Computed values

Task: estimate the DFT (r2SCAN) result for Al2B4N3P3 (space group C222).
Answer: conduction-band effective mass 0.23 m_0

Q: What does DFT (r2SCAN) give for NiZrF6 (space group Fm-3m) (remark: without LO-TO splitting)?
A: The ω_max(Γ) is 669 cm-1.

Q: What does DFT (PBEsol) give for MnFe2 (space group Cmcm) (-2.4% biaxial strain in the (100) plane)?
A: The D(E) averaged from about 0.2 eV below to about 0.2 eV above EF is 1.074 states/eV per atom, the energy relative to the unstrained structure is 23.79 meV per atom and the mean in-plane stress σ∥ (positive = tensile) is -16.71 GPa.

Task: estimate the DFT (PBEsol) result for ZrRuIrIn (space group I-4m2).
Answer: V/N 16.6 Å3/atom

Q: What does PET-MAD-S 1.6 (machine-learned potential) give for Hf3ZrO8 (space group I-42m)?
A: The V/N is 11.2 Å3/atom.

Task: estimate the DFT (LDA) result for CoCuAl2 (space group Imm2).
Answer: V/N 11.8 Å3/atom

Q: What does HSE03 give for HfSn3Zr4N2 (space group Fmmm) (on the lattice of HfTi3Zr4N2)?
A: The calculated bandgap energy is 0.00 eV.

Task: estimate the DFT (r2SCAN) result for Cs2SiCl6 (space group Fm-3m).
Answer: lowest q = 0 optical phonon frequency ν_opt (minus sign if imaginary) 55.28 cm-1, κl,avg (300 K) 0.895 W/(m K) and isotropic average of the lattice thermal conductivity tensor at 300 K in the absence of isotopic disorder 0.905 W/(m K)

Q: What does DFT (r2SCAN) give for FrBe2BO3F2 (space group R32) (+2% biaxial strain in the (0001) plane, other dimensions held) (remark: without LO-TO splitting)?
A: The ω_max(Γ) is 1244 cm-1.

Task: estimate the DFT (r2SCAN) result for Pd5Cd (space group Cmmm).
Answer: enthalpy of formation -0.21 eV atom⁻¹

Q: What does DFT (PBEsol) give for VCo3Al2 (space group P4/mmm) (remark: without LO-TO splitting)?
A: The ω_max(Γ) is 372 cm-1.

Task: estimate the PET-OMat-S (machine-learned potential) result for YNi2Al (space group P4/mmm).
Answer: K0 100 GPa

Q: What does LDA (VWN) give for RbCsY2Se4 (space group P-6m2)?
A: The orientationally averaged effective hole mass (harmonic average) is 0.542 m_0.

Q: What does WC give for ZrCu6Al (space group P4/mmm)?
A: The D(E) averaged from about 0.2 eV below to about 0.2 eV above EF is 0.574 states/eV per atom.

Task: estimate the hybrid DFT (HSE06) result for Rh4Ni (space group I4/m) (at 2.5 GPa).
Answer: D(E) averaged from about 0.2 eV below to about 0.2 eV above EF 0.992 states/eV per atom

Task: estimate the DFT (r2SCAN) result for orthorhombic LaScO3 (space group Pnma) (+2.4% uniaxial strain along [010], other dimensions held).
Answer: lowest q = 0 optical phonon frequency ν_opt (minus sign if imaginary) 89.68 cm-1, average ε∞ 4.613 and static refractive index n(0) averaged over directions 2.148
Experimentally, LaScO3 (Pnma) has a refractive index of 2.15 (film, ellipsometry at 400 nm).